## La₂MnZrS₆ (P2₁/c)
r2SCAN results
remark: without LO-TO splitting
highest phonon wavenumber at q = 0 (without LO–TO splitting): 356 cm-1

## B1 tantalum carbide
r2SCAN results
remark: without LO-TO splitting
highest phonon wavenumber at q = 0 (without LO–TO splitting): 541 cm-1

## CrSn₂F₆ (P-1)
r²SCAN+U+rVV10 results
remark: without LO-TO splitting
highest phonon wavenumber at q = 0 (without LO–TO splitting): 477 cm-1

## LaCuZnAs₂ (P3m1)
r2SCAN results
remark: without LO-TO splitting
highest phonon wavenumber at q = 0 (without LO–TO splitting): 213 cm-1

## calcium molybdate (C2/m)
r2SCAN results
remark: has imaginary modes; without LO-TO splitting
highest phonon wavenumber at q = 0 (without LO–TO splitting): 969 cm-1
experimental value: CaMoO4 (I41/a): highest zone-centre phonon = 877 cm⁻¹ (Raman spectroscopy)

## PtCrSnO₆ (P4₂nm)
r2SCAN results
remark: without LO-TO splitting
highest phonon wavenumber at q = 0 (without LO–TO splitting): 764 cm-1

## CuSnF6 (P-1)
r2SCAN results
remark: without LO-TO splitting
highest phonon wavenumber at q = 0 (without LO–TO splitting): 612 cm-1

## BiNbF10 (P-1)
r²SCAN+rVV10 results
remark: without LO-TO splitting
highest phonon wavenumber at q = 0 (without LO–TO splitting): 755 cm-1

## CsTl(SO₄)₂ (P-3)
r2SCAN results
remark: without LO-TO splitting
highest phonon wavenumber at q = 0 (without LO–TO splitting): 1252 cm-1

## Sr₂Cu₂O₅ (Pbam)
r2SCAN results
remark: without LO-TO splitting
highest phonon wavenumber at q = 0 (without LO–TO splitting): 575 cm-1

## PuNi3-type YNi₃
r2SCAN results
remark: without LO-TO splitting
highest phonon wavenumber at q = 0 (without LO–TO splitting): 302 cm-1

## CsNaTe (P4/nmm)
r²SCAN+rVV10 results
remark: without LO-TO splitting
highest phonon wavenumber at q = 0 (without LO–TO splitting): 175 cm-1